Calculated properties

PBE+D3(BJ) gives the Te_Sb⁰ defect (site 2 of 3) in BiSb3SeTe5 (space group No. 8) (30-atom cell) an average displacement of first-nearest-neighbor atoms away from the defect site of 0.027 Å and a largest displacement magnitude among host-lattice atoms of 0.161 Å.
PBE+D3(BJ) gives a free-standing 2D crystal of SnPtS2SeTe (space group No. 6) (1 layer) (remark: doubtful) an electron affinity χ of 4.23 eV.
r2SCAN predicts that Pb substituting for Mg (next to 6 Cd and 6 Mg) in Mg2Cd (space group Cmcm) (1 in 24) (remark: doubtful) has an electronic DOS in a window of about ±0.4 eV centered on the Fermi energy of 0.297 states/eV per atom.
r2SCAN predicts that rocksalt ytterbium(II) selenide (space group No. 225) has an a-axis length of 5.823 Å, a ρ_calc of 8.477 g/cm³, a mean distance to the closest neighbouring atom of 2.912 Å and a Se–neighbour distance averaged over the 6 closest atoms of 2.912 Å. Experiment gives it a = 5.932 Å (diffraction).
PBEsol gives Co2Cu (space group No. 164) an a-axis length of 2.465 Å, a unit-cell parameter c of 6.108 Å, a ρ_calc of 9.376 g/cm³, a mean distance to the closest neighbouring atom of 2.412 Å and a minimum interatomic distance of 2.386 Å.
HSEsol predicts that the Mg_Zn⁰ defect in MgZn2O3 (space group No. 119) (under -2.4% of biaxial strain in the (001) plane, 30-atom cell) has a computed largest energy gap near the Fermi level of 3.245 eV and a computed energy gap between occupied and unoccupied states of 3.245 eV. Experiment gives MgZn2O3 (alloy, P63mc) a band gap of 3.99 eV (film, optical transmission).
r2SCAN gives Sn2Si3 (space group No. 12) an electronic DOS in a window of about ±0.4 eV centered on the Fermi energy of 0.111 states/eV per atom.
PBEsol gives Hf4CN2(100) surface (space group No. 119) (11.3 Å film) an E_vac − EF of 3.15 eV.
r2SCAN predicts that Al2PAs (space group R3m) (under +4.5% of biaxial strain in the (0001) plane ({111} on the underlying cubic axes)) has a computed largest energy gap near the Fermi level of 1.552 eV and a computed energy gap between occupied and unoccupied states of 1.552 eV.
PBE gives InAlO3 (space group Cc) a ΔHf of -2.18 eV/atom.
HSE06@PBE predicts that B2NP(11-20) surface (space group No. 156) (8.6 Å film) has a computed minimum direct energy gap of 1.669 eV.
BLYP predicts that Si10C8SnGe (space group No. 1) has an electronic DOS in a window of about ±0.4 eV centered on the Fermi energy of 0.079 states/eV per atom.
PBEsol predicts that the V_Si⁰ defect (4-fold site) in osmium monosilicide (OsSi) (space group No. 146) (under +1% of biaxial strain in the (111) plane, 32-atom cell) (remark: doubtful) has a total spin moment ms of the cell of 0.436 μB and a maximum atom-resolved spin moment of 0.105 μB.
r2SCAN gives InBAlAs3(100) surface (space group No. 44) (7.6 Å film) a valence band maximum below the vacuum level of 4.60 eV.
PBEsol predicts that a thin (001)-oriented layer of lead monotelluride (PbTe) (about 10 Å thick) has an a-axis length of 4.546 Å, a mean distance to the closest neighbouring atom of 3.132 Å and a vertical height h between the lowest and highest atoms of 6.371 Å.
PBEsol gives the (100) surface of NiFe (space group Pmmn) (6.3 Å film) a total magnetic moment per atom of 1.72 Bohr magnetons per atom.